Computed values

LDA gives K4CdP2 in R-3m (+3% uniaxial strain along [0001], other dimensions held) a computed minimum direct energy gap of 0.869 eV. Stillinger-Weber (force field) predicts that wurtzite cadmium sulphide in P63mc (+2.4% strain along [0001], no Poisson relaxation) has a strain energy of 5.374 meV per atom and a σ (uniaxial, tension positive) of 2.850 GPa. PBE predicts that As2B2InP in P3m1 has a density of electronic states g(E) within roughly 0.4 eV on either side of the Fermi level of 0.261 states/eV per atom. RPBE predicts that K2OsBr6 in Fm-3m (+1% uniaxial strain along [001]) has a net magnetic moment μ of 0.2 Bohr magnetons per atom. WC predicts that CrMoNi2 in P4/mmm (remark: doubtful) has a density of electronic states g(E) within roughly 0.2 eV on either side of the Fermi level of 1.283 states/eV per atom and a mean Fermi velocity ⟨vF⟩ of 2.738 10⁵ m/s. SevenNet-l3i5 (machine-learned potential) gives AlLaO6ScTi in R3 an elastic stiffness constant C44 of 58.31 GPa, a Hill-averaged Poisson ratio of 0.323, a longitudinal wave speed cL in a polycrystal of 6.985 km s⁻¹, a transverse sound velocity vt of the polycrystalline aggregate of 3.575 km s⁻¹ and a Debye temperature derived from elastic moduli of 525.9 K. In the lab, unstrained Mo6NaSe8 (R-3) shows a volume of 20.66 Å³/atom (300 K, diffraction). MACE-MPA-0 (machine-learned potential) predicts that Mo6NaSe8 in R-3 (+1% (10-10) biaxial strain) has a volume of 22 A^3/atom. CHGNet 0.3.0+D3(BJ) (machine-learned potential) predicts that ordered W0.75Mo0.25S2 in P-6m2 (uniaxial [1-100] strain of +1%) (remark: without LO-TO splitting) has a maximum zone-center phonon frequency (no LO-TO splitting) of 424 cm⁻¹. MACE-MPA-0 (machine-learned potential) predicts that ordered GaP0.2Sb0.8 in Imm2 (remark: without LO-TO splitting) has a maximum zone-center phonon frequency (no LO-TO splitting) of 330 cm⁻¹. SevenNet-0 (machine-learned potential) predicts that Hg2AsCl in R3m has a lowest zone-center optical phonon frequency (negative if imaginary) of 13.85 cm⁻¹. PBEsol gives Mo2Si6W in C222 (uniaxial [010] strain of -0.8%) a cell length a of 4.587 Å, a b-axis lattice constant of 7.867 Å, a lattice constant c of 6.599 Å, a crystal density of 7.590 g/cc, a mean nearest-neighbour (NN) spacing of 2.555 Å and a minimum first-shell coordination distance d_min of Mo of 2.562 Å. HSE06 gives a nanosheet of SeSnTe (at the lattice parameters of MoSeTe) (remark: doubtful: this k-mesh is coarse for a metal) a vacuum work function of 5.7 eV. PBE gives a nanosheet of LaSbSnTe4 an effective mass of electrons of 0.32 m₀. Experimentally, SiO2 (P41212) has a volume of 14.11 Å³/atom (10 K, diffraction). BKS (force field) gives low cristobalite (silica) a volume of 13 A^3/atom. PBEsol gives InLaSeTe in R3m an orientationally averaged effective hole mass (harmonic average) of 0.230 m₀. PBEsol gives Ti2AlGaO6 in R3 a density of electronic states g(E) within roughly 0.2 eV on either side of the Fermi level of 0.510 states/eV per atom, a spin polarisation near the Fermi level of 99.89 % and a largest atomic spin magnetic moment of 0.869 μ_B. As measured, unstrained RuAl (Pm-3m) has a band gap of 0 eV (metallic, no gap). revPBE predicts that B2 ruthenium aluminide in Pm-3m (-2% (001) biaxial strain) has a computed bandgap of 0.0 eV. PBE+D3(BJ) predicts that ordered Sb2S1.5Se1.5 in Pm (uniaxial [010] strain of -0.5%) has an orientationally averaged effective hole mass (harmonic average) of 0.554 m₀, a strain energy of 0.146 meV per atom and a σ (uniaxial, tension positive) of -0.362 GPa. rigid-ion Morse (force field) gives GeMg2O6Sn in R3 an elastic stiffness constant C44 of 57.79 GPa, a Hill-averaged Poisson ratio of 0.294, a longitudinal wave speed cL in a polycrystal of 7.188 km s⁻¹, a transverse sound velocity vt of the polycrystalline aggregate of 3.885 km s⁻¹ and a Debye temperature derived from elastic moduli of 586.5 K. r2SCAN gives Ru2Co3Si10 in R-3m a volume of 13 A^3/atom. PET-OMat-S (machine-learned potential) predicts that HfN2Ti2Zr in P21 (under biaxial strain of -3.6% in the (010) plane, other dimensions fixed) has a strain energy of 51.23 meV per atom and an average in-plane stress (tensile positive) of -16.07 GPa. PBE predicts that Cs2PdI2F4 in C2/m (+0.5% uniaxial strain along [010]) (remark: doubtful: the cell may not be fully relaxed) has a cell length a of 10.89 Å, a lattice constant c of 8.835 Å, a crystal density of 4.036 g/cc, a mean nearest-neighbour (NN) spacing of 2.412 Å, a minimum first-shell coordination distance d_min of Pd of 1.983 Å and a longest Pd–X distance (X = first-shell neighbor) of 1.983 Å. In the lab, TiAs (P63/mmc) shows a band gap of 0 eV (metallic, no gap). PBEsol gives titanium arsenide in Fm-3m a computed bandgap of 0.0 eV. When unstrained Ag2O2Pd (Immm) is measured, the volume is 13.56 Å³/atom (diffraction). MACE-MPA-0 (machine-learned potential) predicts that Ag2O2Pd in Immm (+3.6% (001) biaxial strain) has a volume of 15 A^3/atom. MACE-MPA-0 (machine-learned potential) gives CHgOTi in P3m1 (at the lattice parameters of HgZrCO) a lowest zone-center optical phonon frequency (negative if imaginary) of -36.17 cm⁻¹. SevenNet-l3i5 (machine-learned potential) predicts that BaPbSn2Se6 in P4/mmm has an elastic stiffness constant C11 of 6.55 GPa, an elastic stiffness constant C12 of 125.5 GPa, an elastic stiffness constant C13 of 29.58 GPa, an elastic stiffness constant C33 of 97.44 GPa and an elastic stiffness constant C44 of -7.54 GPa. WC predicts that Fe2LaSi2 in I4/mmm (remark: doubtful: it includes the strain energy of another functional's geometry) has a formation energy per atom of -0.6 eV atom⁻¹. PBEsol gives Cd6TeS2Se3 in Cm a computed bandgap of 0.0 eV. AM05 gives AuFeMg in Amm2 (pressure: 5 GPa) a net magnetic moment μ of 0.8 Bohr magnetons per atom. r2SCAN gives Co8NiTaW2 in Pmm2 a net magnetic moment μ of 0.2 Bohr magnetons per atom. GFN1-xTB (tight binding) predicts that Mo3S8Ta in Imm2 (+1.5% (010) biaxial strain) (remark: doubtful: it relaxed to a cell whose proportions differ from the given one's by over 8%) has a volume of 18 A^3/atom. r2SCAN+D3(BJ) gives ordered W0.5Mo0.5S2 in P-6m2 (uniaxial [0001] strain of +1%) a cell length a of 3.168 Å, a lattice constant c of 12.48 Å, a crystal density of 6.246 g/cc, a mean nearest-neighbour (NN) spacing of 2.403 Å, a minimum first-shell coordination distance d_min of S of 2.401 Å and a longest S–X distance (X = first-shell neighbor) of 2.406 Å.